DFT results

## Zr2PtS6 (space group P-31m), +2% biaxial strain in the (0001) plane, other dimensions held
DFT-LDA results
strain energy E_s: 6.348 meV atom⁻¹
average of the two in-plane principal stresses (tension taken as positive): 2.522 GPa

## tetragonal SrMgAg5 (space group I-4m2), -0.5% biaxial strain in the (001) plane
r2SCAN meta-GGA results
V/N: 20.5 Å3/atom

## tetragonal ordered BaZr0.5Ti0.5O3 (space group P4/mmm)
GW (G₀W₀@r2SCAN) results
calculated band-gap energy: 3.41 eV
experimental value: BaZr0.5Ti0.5O3 (alloy, Pm-3m): band gap = 3.3 eV (diffuse reflectance)

## trigonal RbNiO6I (space group P312)
DFT (PBEsol) results
density ρ: 4.439 g/cm³
mean NN distance: 1.985 Å
lattice parameter along the a axis: 4.980 Å
unit-cell edge length c: 6.393 Å
⟨d⟩ from the Rb site to its 6 NNs: 2.839 Å

## Sr2RhNiSi2 (space group P-4m2)
AM05 results
calculated band-gap energy: 0.00 eV

## cubic HfRuNi4 (space group F-43m)
PET-OMat-S (machine-learned potential) results
longitudinal wave speed c_L in a polycrystal: 5.381 km s⁻¹
shear sound speed (polycrystalline): 2.902 km s⁻¹
Debye temperature derived from elastic moduli: 413.8 K

## orthorhombic Cu3ZnAl2 (space group Imma)
DFT (PBEsol) results
calculated band-gap energy: 0.00 eV

## tetragonal ScHfSb (space group P4/nmm)
HSE06 hybrid DFT results
density of electronic states g(E) within roughly 0.2 eV on either side of the Fermi level: 0.571 states/eV per atom

## tetragonal Al4Ru5 (space group I4/mmm)
mBEEF results
remark: doubtful
density of electronic states g(E) within roughly 0.2 eV on either side of the Fermi level: 0.688 states/eV per atom

## BaSrIrZn6 (space group P3m1)
HISS results
density of electronic states g(E) within roughly 0.2 eV on either side of the Fermi level: 0.414 states/eV per atom

## tetragonal Cd2ZnS3 (space group I4/mmm)
SevenNet-l3i5 (machine-learned potential) results
formation energy: -0.48 eV per atom

## C5FeO5 (space group C2/c)
DFT-LDA results
remark: doubtful
orientationally averaged effective hole mass (harmonic average): 5.434 mₑ

## IrO2 (space group P42/mnm)
vdW-DF-C09 results
density of electronic states g(E) within roughly 0.2 eV on either side of the Fermi level: 0.470 states/eV per atom

## cubic V3Mo5 (space group Im-3m)
SevenNet-l3i5 (machine-learned potential) results
formation energy: -0.08 eV per atom

## tetragonal Cu2ZnGeTe4 (space group I-42m), +1% biaxial strain in the (110) plane
PET-OMAD-S (machine-learned potential) results
V/N: 27.1 Å3/atom

## tetragonal Ni4Cd3Al (space group I4/mmm)
DFT-LDA results
V/N: 13.4 Å3/atom